DFT results

Ba1 Ga2 Ge2 O8 (P21/c, no. 14) was studied in revPBE+D3, where its V/N equals 15.9 A^3/atom. Experimentally, Ba1 Ga2 Ge2 O8 (P21/c) has a volume of 15.61 Å³/atom (diffraction).

beta-UO3 was studied in optB86b-vdW, where its V/N equals 15.2 A^3/atom. Experimentally, UO3 (Pm-3m) has a volume of 18.06 Å³/atom (diffraction).

Within r²SCAN, Cu1 Mn1 O2 (C2/m, no. 12) is found to have a V/N of 11.5 A^3/atom. Experiment gives Cu1 Mn1 O2 (C2/m) a volume of 11.38 Å³/atom (diffraction).

B2 H4 O4 (P21/c, no. 14) was studied in PBE (remark: it relaxed far from the starting structure), where its V/N equals 11.5 A^3/atom. Experimentally, B2 H4 O4 (P21/c) has a volume of 8.98 Å³/atom (273 K, diffraction).

Within PBEsol, Br5 Nb1 (P-1, no. 2) is found to have a V/N of 31.7 A^3/atom. In the lab, it shows a volume of 30.28 Å³/atom (215 K, diffraction).

B1 LiCl was studied in HSEsol, where its V/N equals 16.1 A^3/atom. Experiment gives it a volume of 17.00 Å³/atom (diffraction).

Within PBE, K2Te (Fm-3m) is found to have a V/N of 46.5 A^3/atom. Measurements on it find a volume of 45.15 Å³/atom (diffraction).

Within BLYP, CsCl-type ScRu is found to have a V/N of 17.2 A^3/atom. In experiments on ScRu (Pm-3m), the volume is 16.43 Å³/atom (diffraction).

Within rev-vdW-DF2, fcc Ir (Fm-3m) is found to have a V/N of 14.3 A^3/atom. When Ir (Fm-3m) is measured, the volume is 14.15 Å³/atom (diffraction).

Within rVV10, BiSeI (Pnma) is found to have a V/N of 34.3 A^3/atom. As measured, it has a volume of 32.34 Å³/atom (293 K, diffraction).

Within SCAN, As2 Mn2 Sr1 (P-3m1, no. 164) is found to have a V/N of 22.8 A^3/atom.

GdC2 (I4/mmm) was studied in r2SCAN+rVV10, where its V/N equals 14.3 A^3/atom.

hexagonal Laves phase HfAl2 was studied in MS2, where its V/N equals 16.9 A^3/atom.

Within vdW-DF2, In1 K1 O6 Te2 (Pnma, no. 62) is found to have a V/N of 17.7 A^3/atom. In experiments on it, the volume is 16.01 Å³/atom (298 K, diffraction).

Within LAK, Heusler LiPd2Ge is found to have a V/N of 14.5 A^3/atom.

Within PBE+U, lacunar spinel AlV4S8 (F-43m, no. 216) is found to have a V/N of 18.9 A^3/atom.